monoclinic Ag-Zn-Bi compound AgZnBi (C2/m), (010) biaxial strain, ε = -1.2%; r2SCAN; electronic DOS in a window of about ±0.2 eV centered on the Fermi energy: 0.247 states/eV per atom; elastic strain energy: 1.744 meV atom⁻¹; average in-plane stress (σ$_{xx}$ + σ$_{yy}$)/2 (tensile > 0): -0.973 GPa
tetragonal TaRu, (100) biaxial strain, ε = -1%; LDA; electronic DOS in a window of about ±0.2 eV centered on the Fermi energy: 0.986 states/eV per atom; ⟨v$_F$⟩: 5.018 10⁵ m/s; elastic strain energy: 3.597 meV atom⁻¹; average in-plane stress (σ$_{xx}$ + σ$_{yy}$)/2 (tensile > 0): -3.533 GPa
orthorhombic strontium copper oxide (SrCu$_2$O$_3$) (Cmmm); r2SCAN; electronic DOS in a window of about ±0.2 eV centered on the Fermi energy: 0.309 states/eV per atom
tetragonal ordered Nb$_{0.8}$Ta$_{0.2}$C (I4/m); r2SCAN+SOC; electronic DOS in a window of about ±0.2 eV centered on the Fermi energy: 0.345 states/eV per atom
tetragonal iridium(IV) sulfide (P4$_2$/mnm); SCAN; electronic DOS in a window of about ±0.2 eV centered on the Fermi energy: 0.803 states/eV per atom
orthorhombic mercury cadmium tin sulfide (HgCd$_2$SnS$_4$) (Cmmm), in the HgPb$_2$SnS$_4$ lattice; TASK; electronic DOS in a window of about ±0.2 eV centered on the Fermi energy: 0.133 states/eV per atom
TaNi7 (I4/mmm); PBEsol+SOC; electronic DOS in a window of about ±0.2 eV centered on the Fermi energy: 1.232 states/eV per atom
EuMg5 (P6/mmm); LDA+U+SOC; electronic DOS in a window of about ±0.2 eV centered on the Fermi energy: 0.573 states/eV per atom; maximum local spin moment: 6.745 μB; maximum absolute m$_{orb}$ over all atomic sites: 0.018 μB
NbGeO4 (Cmmm), -2% biaxial strain in the (001) plane; BEEF-vdW; electronic DOS in a window of about ±0.2 eV centered on the Fermi energy: 0.242 states/eV per atom; elastic strain energy: 11.33 meV atom⁻¹; average in-plane stress (σ$_{xx}$ + σ$_{yy}$)/2 (tensile > 0): -8.168 GPa
cubic iron monoaluminide (Pm$\bar{3}$m), under uniaxial strain of -1% in the [110] direction; LDA; electronic DOS in a window of about ±0.2 eV centered on the Fermi energy: 1.147 states/eV per atom; ⟨v$_F$⟩: 3.116 10⁵ m/s; spin polarization near the Fermi level: -62.35 %; maximum local spin moment: 0.640 μB; vs experimental value: unstrained FeAl (Pm-3m): ordered moment = 0 μB (for Fe)
orthorhombic lanthanum indium telluride (La$_2$InTe) (Pmmm); r2SCAN+D3(BJ); electronic DOS in a window of about ±0.2 eV centered on the Fermi energy: 0.735 states/eV per atom; ⟨v$_F$⟩: 3.502 10⁵ m/s
monoclinic Ge5 Nb2 Si1 Ta1 (C2), (001) biaxial strain, ε = +2.4%; LDA; electronic DOS in a window of about ±0.2 eV centered on the Fermi energy: 0.388 states/eV per atom
HfRhPdZn (I-4m2); r2SCAN; electronic DOS in a window of about ±0.2 eV centered on the Fermi energy: 0.294 states/eV per atom; ⟨v$_F$⟩: 6.881 10⁵ m/s
trigonal C1 Se1 Ta2 Te1 (P3m1); vdW-DF-cx; electronic DOS in a window of about ±0.2 eV centered on the Fermi energy: 0.194 states/eV per atom
orthorhombic manganese tetraboride (Immm); PBEsol; electronic DOS in a window of about ±0.2 eV centered on the Fermi energy: 0.155 states/eV per atom; spin polarization near the Fermi level: -13.96 %; maximum local spin moment: 0.537 μB
tetragonal ordered Ba$_{0.75}$Sr$_{0.25}$Mg (P4/mmm), under uniaxial strain of +3% in the [001] direction; r2SCAN-L; electronic DOS in a window of about ±0.2 eV centered on the Fermi energy: 0.920 states/eV per atom
monoclinic zirconium titanium tungsten nitride (Zr$_2$TiWN$_4$) (C2/m), biaxially strained by -1.5% in the (100) plane, cell otherwise fixed; r2SCAN; electronic DOS in a window of about ±0.2 eV centered on the Fermi energy: 0.281 states/eV per atom; average in-plane stress (σ$_{xx}$ + σ$_{yy}$)/2 (tensile > 0): -10.54 GPa
rhombohedral Ge1 Sc2 Se2 Te2 (R$\bar{3}$m); mBEEF; electronic DOS in a window of about ±0.2 eV centered on the Fermi energy: 0.703 states/eV per atom
B2 NiTi (Pm$\bar{3}$m); TPSS; electronic DOS in a window of about ±0.2 eV centered on the Fermi energy: 1.380 states/eV per atom; ⟨v$_F$⟩: 3.431 10⁵ m/s
Au4TeSe5 (I4/m), on the lattice of Ag4TeSe5; HSE06; electronic DOS in a window of about ±0.2 eV centered on the Fermi energy: 0.369 states/eV per atom
orthorhombic vanadium chromium germanide (V$_3$Cr$_3$Ge$_2$) (Pmm2); LAK; electronic DOS in a window of about ±0.2 eV centered on the Fermi energy: 0.449 states/eV per atom
tetragonal Mg-Nb-Sc compound Mg$_2$Nb$_2$Sc (I4/mmm); PBEsol (remark: doubtful); electronic DOS in a window of about ±0.2 eV centered on the Fermi energy: 0.834 states/eV per atom
trigonal barium scandium palladium antimonide (BaScPd$_2$Sb$_2$) (P$\bar{3}$m1); HSE06; electronic DOS in a window of about ±0.2 eV centered on the Fermi energy: 0.301 states/eV per atom
orthorhombic ordered Sn$_{0.4}$Ge$_{0.3}$Si$_{0.3}$ (Imm2); LDA; electronic DOS in a window of about ±0.2 eV centered on the Fermi energy: 0.038 states/eV per atom